{"compound": "Cd3Zn3S2Se4", "space_group": "#156", "method": "TASK", "me* [m_0]": 0.18}
{"compound": "Y3FeMg5", "space_group": "#189", "system": "on the lattice of Y3FeIn5", "method": "HSE06 hybrid DFT", "DOS near EF (about ±0.2 eV) [states/eV per atom]": 0.682, "spin polarisation near the Fermi level [%]": -17.58, "maximum local spin moment [μB]": 3.222}
{"compound": "MgHg2Zn2Te5", "space_group": "R3m", "system": "R3m order with 21% unlike pairs", "method": "PET-OMat-S (machine-learned potential)", "heat of formation [eV/atom]": -0.41}
{"compound": "C3H7NO2", "space_group": "#2", "method": "r2SCAN+D3(BJ)", "remark": "doubtful: two programs disagree under rVV10", "me* [m_0]": 2.15}
{"compound": "ZrNb3AlN5", "space_group": "Imm2", "system": "on the lattice of ZrNb3CrN5", "method": "DFT (PBEsol)", "DOS near EF (about ±0.2 eV) [states/eV per atom]": 0.451}
{"compound": "CdZnSSe", "space_group": "#160", "method": "HSE06 hybrid DFT", "computed energy band gap [eV]": 1.81, "experiment": "Cd0.5Zn0.5S0.5Se0.5 (wurtzite, P63mc): band gap 2.43 eV (film, 300 K, optical transmission)"}
{"compound": "MnGe", "space_group": "#191", "method": "r2SCAN meta-GGA", "DOS near EF (about ±0.2 eV) [states/eV per atom]": 0.312, "spin polarisation near the Fermi level [%]": -28.06, "VRH shear modulus G [GPa]": 85.43, "modulus of elasticity (Hill average) [GPa]": 209.3, "C11 [GPa]": 275.5, "C12 [GPa]": 85.50}
{"compound": "B3N2P", "space_group": "#42", "system": "at 1 GPa", "method": "DFT-LDA", "cell volume per atom [Å³ per atom]": 10.8}
{"compound": "In4Al2P3Sb2As", "space_group": "R3", "method": "HSE06 hybrid DFT", "computed minimum direct band gap [eV]": 0.518}
{"compound": "CaPdSi3", "space_group": "Cmmm", "system": "on the lattice of CaNiSi3", "method": "DFT (PBEsol)", "DOS near EF (about ±0.2 eV) [states/eV per atom]": 0.329}
{"compound": "Sr2BiPO6", "space_group": "#36", "method": "r2SCAN meta-GGA", "me* [m_0]": 0.92}
{"compound": "ZrNi2Si2", "space_group": "#139", "system": "-1% biaxial strain in the (001) plane", "method": "vdW-DF", "DOS near EF (about ±0.2 eV) [states/eV per atom]": 0.614}